Calculated properties

formula; space group; case; measured; method; remark; result
Cu2TeBr6; #148; uniaxial strain ε = -1.2% along [1-100]; -; rVV10; -; theoretical minimum direct band gap 1.041 eV
TiIrZnAl; F-43m; -; -; r2SCAN; -; theoretical minimum direct band gap 1.065 eV
Ga2Al2BAs5; #160; +1.5% (10-10) biaxial strain; -; PBEsol+D3(BJ); doubtful: the gap is so narrow that the bands may be crossed or inverted; theoretical minimum direct band gap 0.127 eV
BaBiO2Br; #107; using the BaBiO2I cell parameters; -; B3PW91; -; theoretical minimum direct band gap 3.767 eV
Sc7InN8; I4/mmm; -; -; HSE06; -; theoretical minimum direct band gap 1.240 eV
ordered Mg0.25Cd0.75Te; #160; -; -; r²SCAN+D3(BJ); -; theoretical minimum direct band gap 1.520 eV
CuGaSSe; #24; -; CuGaSSe (I-42d): optical gap = 1.92 eV (temperature not clearly stated, probably 77 K, absorption); HSE06; -; theoretical minimum direct band gap 1.743 eV
ordered Ga0.25Al0.75N; #156; at 5 gigapascals; Ga0.25Al0.75N (alloy, wurtzite, P63mc): band gap = 5.25 eV (film, 300 K, deep-UV photoluminescence); r2SCAN; -; theoretical minimum direct band gap 4.082 eV
Lu2Se3; P-3m1; -; -; HSE06; -; "theoretical minimum direct band gap 3.519 eV; E − E(R-3c) 46.24 meV/atom"
ScGa2AlN4; #65; +3% biaxial (010) strain at constant perpendicular cell length; -; evGW0@r²SCAN; -; theoretical minimum direct band gap 1.139 eV
ZrTiGe2O8; #71; at 2.5 gigapascals; -; GLLB-SC; -; theoretical minimum direct band gap 3.606 eV
BiAlO3; Cm; -; -; HSE06; -; theoretical minimum direct band gap 3.854 eV
orthorhombic caesium lead bromide; #62; +1.6% strain along the [001] axis, no transverse cell relaxation; -; PBEsol; -; theoretical minimum direct band gap 2.874 eV
K2MgGeSe4; #121; +2.4% (110) biaxial strain; -; LDA; -; theoretical minimum direct band gap 1.787 eV
stannite Cu2HgSiTe4; -; uniaxial strain ε = +0.8% along [100]; -; PBE0+SOC; -; "theoretical minimum direct band gap 1.237 eV; energy difference ΔE with respect to the unstrained lattice 0.242 meV/atom; uniaxial stress σ (positive in tension) 0.351 GPa"
ordered Mg0.5Cd0.5S; #156; -; -; AM05; -; theoretical minimum direct band gap 2.069 eV